palladium (Pd) by LAK (remark: doubtful) -> mean density of states in a window of roughly ±0.4 eV centred on E$_{F}$ 1.635 states/eV per atom
boron arsenide (BAs), neutral missing boron atom in a sheet, 32 atoms per supercell by DFT-PBEsol (remark: doubtful: the moment doesn't fit the electron count, so bands are partly filled on this k-mesh) -> calculated widest gap in the density of states around E$_{F}$ 0.843 eV, calculated electronic gap between occupied and empty levels 0.000 eV
BeCoNiGe [F-43m] by MACE-MPA-0 (machine-learned potential) -> volume 10.5 Å^3/atom
germanium (Ge), (111) facet, 19.7 Å slab, dangling bonds saturated with H by PBE+D3 -> calculated direct gap E$_{g}$,dir 0.265 eV
orthorhombic nickel germanide by SevenNet-0 (machine-learned potential) -> volume 13.6 Å^3/atom; vs experimental value: volume 13.40 Å³/atom (diffraction)
W$_{2}$MoS$_{6}$ [#8] by SevenNet-l3i5 (machine-learned potential) (remark: doubtful: it includes the strain energy of another functional's geometry) -> ΔH$_{f}$ -0.83 eV atom⁻¹
SnBiInTe$_{4}$ [#160], two-dimensional crystal, N = 2 layers by rev-vdW-DF2 (remark: doubtful: the gap is so narrow that the bands may be crossed or inverted) -> calculated band gap E$_{g}$ 0.13 eV
Na$_{3}$AsSe$_{3}$ [#198], silicon substituting for arsenic, 1/4 substitution by DFT-PBEsol -> unit-cell edge length a 8.815 Å, average bond length at the dopant site (3 nearest neighbors) 2.292 Å, change in cell volume per atom 0.250 %
W$_{3}$Re [#223] by DFT-PBEsol -> calculated band gap E$_{g}$ 0.00 eV; vs experimental value: band gap 0 eV (A15, a metal, no gap)
cubic lutetium dihydride, neutral missing lutetium atom, 24-atom simulation cell, Lu-rich chemical potentials by r2SCAN+D3(BJ) (remark: doubtful: it includes the strain energy of another functional's geometry) -> formation enthalpy 3.57 eV
ordered MgIn$_{2}$Sb$_{0.5}$As$_{0.5}$ [#9] by DFT-PBEsol -> calculated band gap E$_{g}$ 0.00 eV
ordered Hf$_{0.5}$Ti$_{0.5}$GeSi [#22], (110) facet, 10.9 Å thick film by DFT-r2SCAN (remark: doubtful: it includes the strain energy of another functional's geometry) -> surface energy 1.93 J m⁻²